Computed values

r2SCAN0 predicts that orthorhombic ZnSb [Pbca] (using the r²SCAN-relaxed structure) has a calculated electronic band gap of 1.33 eV. In the lab, ZnSb (Pbca) shows a band gap of 0.5 eV (298 K).
HSEsol gives alpha-spodumene (LiAlSi₂O₆) an a of 9.444 Å, a lattice constant b of 8.335 Å, a lattice parameter c of 5.192 Å and a lattice parameter β of 110.43 deg. When it is measured, a = 5.22, b = 8.395, c = 9.099 Å (monoclinic pyroxene (alpha-spodumene), single crystal, 294 K, I2/a setting, single-crystal X-ray diffraction, on the paper's own axes).